Calculations on LiN (P4/mmm) with r²SCAN yield a calculated bandgap of 0.0 eV. Calculations on SnP2Se6 (P-31c) with r²SCAN+rVV10 yield a calculated bandgap of 0.6 eV. Calculations on LuCd2TaO6 (R3) with r²SCANh yield a calculated direct gap E_g^dir of 3.90 eV, a mass density of 8.75 g/cm^3 and a signed distance to the hull of all other phases (positive above) of 24 meV atom⁻¹. With r²SCANh, we obtain for 2H-CuAlO2 (P6_3/mmc) a formation energy from the elements of -2.3 eV/atom. Calculations on CsTlO2 (R3m) with r²SCAN yield a mass density of 8.32 g/cm^3, a signed distance to the hull of all other phases (positive above) of 48 meV atom⁻¹ and an E_coh of 3.14 eV/atom. Calculations on SrCdBiH (P3m1) with r²SCAN yield a mass density of 6.75 g/cm^3, a signed distance to the hull of all other phases (positive above) of 9 meV atom⁻¹ and an E_coh of 2.42 eV/atom. Calculations on Cd(NH2)I (Pmma) with optB86b-vdW yield a formation energy from the elements of -0.4 eV/atom. With HSE, we obtain for KInTe2 (I-4m2) a calculated direct gap E_g^dir of 1.66 eV. With HSE, we obtain for CrNbO4 (Imma) a calculated bandgap of 2.8 eV. Measurements on CrNbO4 (alloy, P42/mnm) find a band gap of 2.39 eV (UV-vis diffuse reflectance). With GGA-PBE, we obtain for Zr2RuIr2Sn2 (P-4m2) a formation energy from the elements of -0.6 eV/atom. With r²SCAN+U, we obtain for CrRuCl6 (P-62m) (remark: the magnetic order is undecided) a largest local moment of 2.72 μ_B and a saturation magnetization of 0.00 T. With r²SCAN+rVV10, we obtain for Na2Si3O7·H2O (P2_1/c) a net spin moment of 0.0 μ_B/atom. With GGA-PBE, we obtain for Na4In3I13 (P-43m) a mass density of 1.69 g/cm^3, a signed distance to the hull of all other phases (positive above) of 49 meV atom⁻¹ and an E_coh of 2.21 eV/atom. Calculations on CsTiBO4 (F-43m) with HSE yield a net spin moment of 0.0 μ_B/atom. With r²SCAN+U, we obtain for FeCrO3 (C2/m) a volume of 11 Å³/atom. With GGA-PBE, we obtain for BeB5P3 (R3m) a formation energy from the elements of -0.1 eV/atom. Calculations on BAsO3 (P1) with r²SCAN yield a formation energy from the elements of -1.9 eV/atom. Calculations on U2Co3Al (P6_3/mmc) with GGA-PBE yield a largest local moment of 0.19 μ_B, a saturation magnetization of 0.05 T, a magnitude of the spin polarisation P at the Fermi energy of 11 % and a lowest energy among non-FM spin configurations, referenced to FM of 0.0 meV per magnetic atom. With HSE, we obtain for RbCaF3 (P4/mmm) a net spin moment of 0.0 μ_B/atom. Calculations on AgHgI3 (Cc) (temperature: 800) with PET-MAD, by classical dynamics at 300 K yield an α_L(300 K) from MD with a universal MLIP of 39.1 ppm/K. Calculations on Zr2N2S (P6_3/mmc) with HSE yield a volume of 14 Å³/atom. Measurements on it find a volume of 14.47 Å³/atom (diffraction). Calculations on LaZnSn2 (I4/mmm) with r²SCAN yield a net spin moment of 0.0 μ_B/atom. With r²SCAN+rVV10, we obtain for CaN2 (Pa-3) a formation energy from the elements of -0.6 eV/atom. Calculations on La2Ni3Rh (R-3m) with r²SCAN yield a formation energy from the elements of -0.4 eV/atom.